Simulation summary

[r²SCAN+rVV10] Sn2GeO4 (space group Pc): calculated minimum direct band gap = 2.60 eV
[hybrid DFT (HSE06)] Mn2Si3O8 (space group P2221): calculated minimum direct band gap = 2.64 eV
[hybrid DFT (HSE06)] ZIS (ZnIn2S4) (space group I-4): calculated minimum direct band gap = 2.65 eV, calculated E_gap with SO coupling = 2.62 eV; vs measured: ZnIn2S4 (hexagonal, P63mc): band gap 2.4 eV (powder, UV-vis diffuse reflectance); ZnIn2S4 (phase not stated): band gap 2.59 eV
[DFT (r2SCAN)] V3O4 (space group P2/c): calculated minimum direct band gap = 0.51 eV
[r²SCAN+rVV10] Y2Cr2S5 (space group Pca21): calculated minimum direct band gap = 0.40 eV
[hybrid DFT (HSE06)] Li2AlBO4 (space group I-4): calculated minimum direct band gap = 8.21 eV
[r²SCAN+U] NiSc2O5 (space group C2/c): calculated minimum direct band gap = 0.80 eV
[hybrid DFT (HSE06)] Sr2TiSiO6 (space group I41/amd): calculated minimum direct band gap = 3.51 eV, calculated E_gap with SO coupling = 3.50 eV
[r²SCAN+rVV10] LaSnTaO6 (space group Pna21): calculated minimum direct band gap = 4.22 eV
[DFT (r2SCAN)] ZrNb2O5 (space group P63mc): calculated minimum direct band gap = 0.17 eV
[DFT (r2SCAN)] SiP2N4S (space group P21): calculated minimum direct band gap = 3.33 eV
[r²SCAN+rVV10] FeInIrS5 (space group P2/m): calculated minimum direct band gap = 0.51 eV